Simulation summary

[r2SCAN] rhombohedral Mg₂Ir₃P (No. 166), Mössbauer signal from 193Ir nuclei: Ir Mössbauer shift δ (w.r.t. Ir metal) = 0.14 mm/s
[r2SCAN] tetragonal MoNi₆Al (No. 123): reflectivity at 450 nm = 65 %, reflectivity at 550 nm = 67 %, reflectivity at 633 nm = 68 %, reflectivity at 650 nm = 69 %
[r²SCAN+rVV10] orthorhombic C₆H₄N₄S (No. 60): volume per atom = 11 Å^3/atom; vs experimental value: volume = 11.43 Å³/atom (123 K, diffraction)
[r2SCAN] orthorhombic Na₂GeOS₂ (No. 36): volume per atom = 21 Å^3/atom